Computed values

CuMnS₂ (space group Cm, #8) was studied in HSE06, where its calculated bandgap energy equals 0.00 eV.
Within r2SCAN, Ag₂AsHSe₄ (space group P1, #1) is found to have a calculated bandgap energy of 0.81 eV.
Within r²SCAN+rVV10, TiAsSe₄ (space group C2/m, #12) is found to have a calculated bandgap energy of 0.00 eV.
Within HSE06, Na₂PbMnBr₈ (space group P2/m, #10) is found to have a calculated bandgap energy of 0.24 eV.
Pd₆Cu₅Ge (space group Immm, #71) was studied in r2SCAN, where its calculated bandgap energy equals 0.00 eV.
Within r2SCAN, BaCuAgAs2 (space group I-4m2) is found to have a calculated bandgap energy of 0.00 eV.
Within HSE06, Cs2LiScAs2 (space group Ibam) is found to have a calculated bandgap energy of 1.73 eV.
Within HSE06, CsNaAg2Po2 (space group P-3m1) is found to have a calculated bandgap energy of 0.63 eV.
Within r2SCAN, AgCrTiS4 (space group P1) is found to have a calculated bandgap energy of 0.76 eV.
NbRu₂P₁₂ (space group C2/c, #15) was studied in HSE06, where its calculated bandgap energy equals 0.00 eV.
Within HSE06, NaAt·2H₂O (space group P1̄, #2) is found to have a calculated bandgap energy of 3.99 eV.
Within r²SCAN+U, CsKNp2O7 (space group P4/mmm) is found to have a calculated bandgap energy of 2.05 eV.
LaLuO₃ (space group R3̄c, #167) was studied in HSE06, where its calculated bandgap energy equals 5.65 eV. When LaLuO3 (perovskite, Pnma) is measured, the optical gap is 5.6 eV.
Within HSE06, Sr₂FeTaO₆ (space group P2₁/c, #14) is found to have a calculated bandgap energy of 3.64 eV. As measured, Sr2FeTaO6 (alloy, Pnma) has a band gap of 2.08 eV (nanostructure, diffuse reflectance).
K₂Cu₂VTe₄ (space group C222, #21) was studied in HSE06, where its calculated bandgap energy equals 0.00 eV.
Within HSE06, ZnAu₂(CN)₈·8H₂O (space group P1̄, #2) is found to have a calculated bandgap energy of 5.55 eV.
Within HSE06, C3H10Cl2N2Pd (space group Pbcm) is found to have a calculated bandgap energy of 3.28 eV.
Within r2SCAN, CeEuCoH₆ (space group F4̄3m, #216) is found to have a calculated bandgap energy of 0.08 eV.
Li₂AlCrO₄ (space group P2/m, #10) was studied in HSE06, where its calculated bandgap energy equals 5.33 eV.
BaSiF (space group R3̄m, #166) was studied in r2SCAN, where its calculated bandgap energy equals 0.13 eV.
C₁₃H₁₁NO₃S (space group P1̄, #2) was studied in HSE06, where its calculated bandgap energy equals 4.53 eV.
Rb₂TlRuCl₆ (space group I4/m, #87) was studied in r²SCAN+rVV10, where its calculated bandgap energy equals 0.55 eV.
SrMgZn₂F₈ (space group Cmmm, #65) was studied in HSE06, where its calculated bandgap energy equals 7.28 eV.
VWMo6 (space group Cmmm) was studied in r2SCAN, where its calculated bandgap energy equals 0.00 eV.